r2SCAN predicts that the (010) surface of TaNb2WO8 (Cmm2) (3.5 Å film) (remark: doubtful) has a density of states N(E) averaged over approximately EF ± 0.2 eV of 0.410 states/eV per atom. PBE predicts that orthorhombic YScIn2N4 (Pmm2, No. 25) has a cell length a of 3.351 Å, a lattice constant b of 4.744 Å, a unit-cell edge length c of 6.576 Å, a D_calc of 6.665 g/cm³, a mean nearest-neighbour (NN) spacing of 2.316 Å and an average nearest-neighbor distance around In (CN = 6) of 2.369 Å. MACE-MPA-0 (machine-learned potential) predicts that MoTe2 (P21/m) (remark: doubtful: it includes the strain energy of another functional's geometry) has a heat of formation of -0.3 eV per atom. Measurements on it find a formation enthalpy of -84 kJ/mol (powder, 298.15 K, quoted from O'Hare and Hope). PET-OMat-S (machine-learned potential) gives a niobium atom occupying a hafnium lattice site in orthorhombic ordered Hf0.25Zr0.75N (Cmmm, No. 65) (1 in every 4 substituted) an energy of substitution of 1.7 eV. LDA predicts that a neutral missing silicon atom (site 1 of 3) in monoclinic SnSi2Ge3 (Cm, No. 8) (36-site supercell) has a calculated HOMO-LUMO gap of 0.000 eV. PBE predicts that a sheet of Hf2Sn2TeS3Se4 has an ionization potential (IP) of 5.9 eV. r2SCAN predicts that a manganese atom occupying a silicon lattice site in monoclinic Ge5Si (P21, No. 4) (1 in every 4 substituted) has a total spin moment ms of the cell of 3.068 μB and a maximum site-projected spin moment of 3.546 μB. PBE gives neutral indium on the copper site in orthorhombic ordered CuIn0.5Al1.5 (Fmm2, No. 42) (vs. pure elements, 36 atoms/cell) (remark: doubtful) an E_f of 1.5 eV. HSE06 gives a (010) slab of monoclinic ordered Hf0.5Ti0.5O2 (Pc, No. 7) (d_slab = 15.8 Å) an ionization potential (IP) of 9.0 eV. PET-OMAD-S (machine-learned potential) predicts that AlRe3 (Fm-3m) has a heat of formation of 0.0 eV per atom. r2SCAN predicts that BaCaH4Ge2O8 (I-4) has a D_calc of 4.102 g/cm³, a mean nearest-neighbour (NN) spacing of 1.442 Å, a cell length a of 7.370 Å, a unit-cell edge length c of 6.778 Å, an average nearest-neighbor distance around Ba (CN = 8) of 2.722 Å and an average nearest-neighbor distance around Ca (CN = 8) of 2.601 Å. optB88-vdW predicts that Zr2As3Se (P4mm) has a density of states N(E) averaged over approximately EF ± 0.4 eV of 0.245 states/eV per atom.